Simulation summary

formula; symmetry; system; method; remark; result; experimental value
L21 InPt2Sc(110); -; 9.2 Å film; vdW-DF3-opt1; doubtful: it includes the strain energy of another functional's geometry; surface energy 1.29 J/m²; -
La3Au3Zn8; P-1; neutral Zn-on-La antisite (17-fold site), 28-atom cell, from the pure elements; PET-MAD-S 1.6 (machine-learned potential); -; defect formation energy 2.65 eV; -
CaIn2Ni2(100); I4/mmm; 8.6 Å film; DFT-r2SCAN; -; surface energy 0.98 J/m²; -
Cu3Mg3Y(0001); P63/m; 6.5 Å film; HISS; -; computed band gap 0.00 eV; -
Ag2BaCuIn; I4mm; -; PET-OMat-S (machine-learned potential); -; bulk modulus 47 GPa; -
Mo2O8PrTl; P4/nnc; -; DFT-PBEsol; -; "lattice constant a 6.223 Å; lattice constant c 9.539 Å"; a = 6.317, c = 9.553 Å (single crystal, X-ray diffraction)
HfNbNiSi2; C2/m; -; r2SCAN+SOC; -; density of states within about 0.4 eV of the Fermi level 0.477 states/eV per atom; -
In2Ga5As2Sb5; Imm2; P substituting for As, 1 in 4; DFT-PBEsol; -; substitution energy 0.02 eV; -
6R-S2Ta; -; Ni dopant on a Ta site (Ni_Ta) (site 2 of 2), 1 in 8; TM; doubtful: it includes the strain energy of another functional's geometry; substitution energy 3.27 eV; -
P2Pd7Sc; I4/mmm; neutral Pd monovacancy (V_Pd) (4-fold site), 30-atom cell; DFT-r2SCAN; -; density of states within about 0.4 eV of the Fermi level 0.369 states/eV per atom; -
MgO3V; Cmcm; -; DFT-PBEsol; without LO-TO splitting; top optical phonon 980 cm⁻¹; -
In2LaPd3; P63/mmc; neutral In monovacancy (V_In), 36-atom cell, from the pure elements; DFT-PBEsol; -; defect formation energy 2.07 eV; -
Cu5Ge; Cmmm; neutral Ge-on-Cu antisite (Ge_Cu) (site 1 of 3), 36-atom cell, Ge-rich; rVV10; doubtful: it includes the strain energy of another functional's geometry; defect formation energy 1.27 eV; -
C1b MnNiSb; -; -; AM05; -; "density of states within about 0.4 eV of the Fermi level 0.316 states/eV per atom; spin polarisation near the Fermi level 67.65 %; largest spin moment on one atom 3.650 μB"; ordered moment = 3.85 μB (half-Heusler, for Mn, spin moment only, XMCD sum rules)
CaMgAuIn; Cmc21; -; DFT-HSE06; doubtful: it includes the strain energy of another functional's geometry; energy of formation -0.58 eV per atom; -
L21 InPd2Ti(110); -; 6.7 Å film; DFT-HSE06; -; density of states within about 0.2 eV of the Fermi level 0.515 states/eV per atom; -
Li4Pt3Si; R32; Bi dopant on a Si site (Bi_Si), 1 in 4; LAK; doubtful: it includes the strain energy of another functional's geometry; substitution energy 2.90 eV; -
Hf4SSe5Te2; P3m1; -; r2SCAN+D3(BJ); -; "lattice constant a 3.778 Å; lattice constant c 25.30 Å"; -
AlAs3BGa; Cm; neutral interstitial B (B_i), 36-atom cell; OFR2; doubtful; "net spin moment of the cell 0.445 μB; largest spin moment on one atom 0.028 μB"; -
Co4Fe; -; (0001) surface slab, about 8 Å thick ({111} on the underlying cubic axes), with Pt for the outermost Co; DFT-PBEsol; -; "density of states within about 0.2 eV of the Fermi level 0.901 states/eV per atom; spin polarisation near the Fermi level -36.20 %; largest spin moment on one atom 2.551 μB"; -
Au2In3(0001); P63/mmc; 13.2 Å film; DFT-PBEsol; doubtful; density of states within about 0.2 eV of the Fermi level 0.385 states/eV per atom; -
MgLa2SnO6; R-3; -; DFT-r2SCAN; -; volume 12.9 Å³ per atom; -
Cu2MoTi5(100); I4/mmm; 4.4 Å film; DFT-PBEsol; -; work function 4.17 eV; -
Ra2Sn(111); Fm-3m; 9.8 Å film; DFT-HSE06; -; surface energy 0.28 J/m²; -
CaMnRuGe2; I-4m2; (100) surface, 8.0 Å film; DFT-PBEsol; -; net moment 0.62 μB per atom; -
wurtz-stannite CdGeLi2S4(010); -; 13.6 Å film; DFT-PBEsol; -; surface energy 0.24 J/m²; -
Lu2O5Si; P21/c; S dopant on an O site (S_O) (site 2 of 5), 1 in 20; DFT-PBEsol; -; "computed widest gap near the Fermi level 4.150 eV; computed gap between filled and empty levels 4.150 eV"; undoped Lu2O5Si (C2/c): optical gap = 6.6 eV (8 K)
AlNi4Zn(100); C2/m; 3.8 Å film; DFT-r2SCAN; -; work function 4.29 eV; -
TiTaAl; -; (10-10) film, about 8 Å thick, with In for the outermost Al; mBEEF; -; density of states within about 0.2 eV of the Fermi level 0.844 states/eV per atom; -
CaMgSb(100); I4/mmm; 8.8 Å film; HISS; doubtful: the gap is so narrow that the bands may be crossed or inverted; computed smallest direct gap 0.563 eV; -
NiRh2Zn3(10-10); P-3m1; 3.6 Å film; HSE12s; doubtful: it includes the strain energy of another functional's geometry; surface energy 1.93 J/m²; -
Hf6NZr2; Fm-3m; -; DFT-r2SCAN; -; energy of formation -0.39 eV per atom; -